Within HSE06 hybrid DFT, V8CrW3 (C2/m) is found to have a volume of 13.6 Å³ per atom. Within MACE-MPA-0 (machine-learned potential), Sr6AlGaO2 (Fm-3m) is found to have a volume of 27.4 Å³ per atom. Ga2In8AsP3Sb6 (Pm) was studied in r2SCAN meta-GGA, where its volume equals 30.4 Å³ per atom. Within r2SCAN meta-GGA, Ta8PdPt (P-1) is found to have a volume of 17.4 Å³ per atom. ordered In0.5Ga0.5P (Cm) was studied in DFT (PBEsol), where its volume equals 22.6 Å³ per atom. Within r2SCAN meta-GGA, BaSr2Fe2SnO9 (P-3m1) is found to have a volume of 12.3 Å³ per atom. Within DFT (PBEsol), Ti4CoAl3 (Cm) is found to have a volume of 15.1 Å³ per atom. Within r2SCAN meta-GGA, La2Cu6Al (P-3m1) is found to have a volume of 17.4 Å³ per atom. Within DFT (PBEsol), Ag3In2Sb2 (P-1) (remark: doubtful: the cells may differ in a second way, such as a distortion that only some of them made, so their differences needn't come from the stated change) is found to have a volume of 23.3 Å³ per atom. Within r2SCAN meta-GGA, vacancy-ordered double perovskite Rb2ZrCl6 is found to have a volume of 29.4 Å³ per atom. Experiment gives Rb2ZrCl6 (Fm-3m) a volume of 29.29 Å³/atom (diffraction). Within DFT (PBEsol), IrNi5 (C2/m) is found to have a volume of 11.1 Å³ per atom. Within vdW-DF2, PdPtNi2Sn4 (P4mm) is found to have a volume of 21.5 Å³ per atom. Within r2SCAN meta-GGA, PtZnIn (F-43m) is found to have a volume of 19.6 Å³ per atom. RbNa2AuO2 (Pnnm) was studied in DFT (PBEsol), where its volume equals 18.8 Å³ per atom. In the lab, it shows a volume of 18.90 Å³/atom (diffraction). Y4InS3 (I4/mmm) was studied in r2SCAN+D3(BJ), where its volume equals 23.1 Å³ per atom. Fe3GaAl (R-3m) was studied in PET-OMat-S (machine-learned potential), where its volume equals 13.5 Å³ per atom.